Computed values

According to hybrid DFT (HSE06), Cu3Au-type SnPt<sub>3</sub> (biaxial ε<sub>∥</sub> = -1%, (001) plane) has a volume of 16.0 Å^3/atom. Experimentally, unstrained SnPt3 (Pm-3m) has a volume of 16.00 Å³/atom (diffraction). According to HSE12s, AgNi<sub>3</sub>Ru<sub>2</sub> (space group P4/mmm) has a volume of 12.5 Å^3/atom. At the DFT (r2SCAN) level, MgHg<sub>4</sub>Se<sub>4</sub>Te (space group Imm2) shows a volume of 30.2 Å^3/atom. At the DFT (LDA) level, HgCd<sub>2</sub>MgTe<sub>4</sub> (space group P-42m) shows a volume of 33.1 Å^3/atom. According to rMS-RPBEl, Ti2TaMoNb2C6 (space group C2) has a volume of 10.7 Å^3/atom. At the hybrid DFT (HSE06) level, Rb4I3BrF4 (space group Amm2) shows a volume of 30.6 Å^3/atom. According to PET-OMat-S+D3(BJ) (machine-learned potential), K2ThBr6 (space group P-31m) has a volume of 39.4 Å^3/atom. At the hybrid DFT (HSE06) level, PdZnSrGe<sub>2</sub> (space group I-4m2) shows a volume of 19.9 Å^3/atom. At the hybrid DFT (HSE06) level, RhLaP (space group I4<sub>1</sub>md) (uniaxial [110] strain of -2.4%) shows a volume of 20.1 Å^3/atom. According to MACE-MPA-0 (machine-learned potential), MnCo5P (space group P4/mmm) has a volume of 11.2 Å^3/atom. At the DFT-PBEsol level, Cs2GeF2Cl4 (space group I4/mmm) (+2% biaxial strain in the (001) plane) shows a volume of 28.3 Å^3/atom. At the MACE-MPA-0 (machine-learned potential) level, AlGa<sub>3</sub>In<sub>3</sub>As<sub>7</sub> (space group R3m) shows a volume of 26.2 Å^3/atom. According to PET-OMAD-S (machine-learned potential), Ru<sub>2</sub>ZrHfP<sub>2</sub> (space group P-4m2) has a volume of 17.2 Å^3/atom. At the TM level, bromellite (BeO) shows a volume of 6.9 Å^3/atom. Experimentally, BeO (P63mc) has a volume of 6.90 Å³/atom (diffraction). At the MACE-MPA-0 (machine-learned potential) level, V2Pt3 (space group I4/mmm) shows a volume of 14.6 Å^3/atom. At the DFT (r2SCAN) level, RhBa (space group P6<sub>3</sub>/mmc) shows a volume of 29.9 Å^3/atom. At the MS-B86bl level, SnAuPd<sub>4</sub> (space group C2) shows a volume of 15.9 Å^3/atom. At the hybrid DFT (HSE06) level, CuSn2 (space group C2/m) shows a volume of 21.1 Å^3/atom. At the DFT (LDA) level, BiSc<sub>3</sub>SbTe (space group C2/c) shows a volume of 24.3 Å^3/atom. According to DFT-PBEsol, As<sub>2</sub>Ga<sub>2</sub>AlSb<sub>5</sub> (space group R3m) has a volume of 30.6 Å^3/atom. At the DFT-PBEsol level, GeSiC (space group Imm2) (+3% uniaxial strain along [100]) shows a volume of 14.4 Å^3/atom. According to DFT (r2SCAN), AlZn<sub>2</sub>Cd<sub>3</sub> (space group Cmmm) has a volume of 19.3 Å^3/atom. At the DFT (LDA) level, TiHfC2 (space group R-3m) shows a volume of 10.9 Å^3/atom. According to MS0, Hg<sub>2</sub>Ca<sub>2</sub>SiGe (space group P-6m2) has a volume of 24.0 Å^3/atom.